{"compound": "ordered In₀.₅Sc₀.₅N", "space_group": "Cm, No. 8", "system": "fixed InGaN₂ cell", "method": "PBEsol", "bulk modulus [GPa]": 206}
{"compound": "Ni2GeSi", "space_group": "Cm", "method": "PET-OMat-S (machine-learned potential)", "G_VRH [GPa]": 55.45, "isotropic Young's modulus in the Voigt–Reuss–Hill (VRH) scheme [GPa]": 147.8}
{"compound": "LiVF3", "space_group": "R-3", "system": "+1% biaxial strain in the (0001) plane, other dimensions held", "method": "PBEsol", "remark": "doubtful", "CBM effective mass [mₑ]": 4.86}
{"compound": "GaAl₂Sb₃", "space_group": "I4̄m2, No. 119", "method": "PBEsol", "V/N [Å3/atom]": 29}
{"compound": "B3 ZnO", "method": "PBE+D3(BJ)", "V/N [Å3/atom]": 12, "experiment": "ZnO (P63mc): volume = 11.80 Å³/atom (diffraction)"}
{"compound": "ordered Ge₀.₂₅Si₀.₇₅O₂", "space_group": "C2/m, No. 12", "system": "(001) plane strained biaxially by +1%, remaining dimensions unchanged", "method": "PBE", "CBM effective mass [mₑ]": 0.40}
{"compound": "EuSnN₂", "space_group": "P3m1, No. 156", "system": "biaxial ε∥ = +1.6%, (0001) plane", "method": "PBE", "V/N [Å3/atom]": 19}
{"compound": "L12 Ni₃Ge", "space_group": "Pm3̄m, No. 221", "method": "WC", "density of states within about 0.2 eV of the Fermi energy [states/eV per atom]": 0.586, "average band velocity magnitude at EF [10⁵ m/s]": 1.458}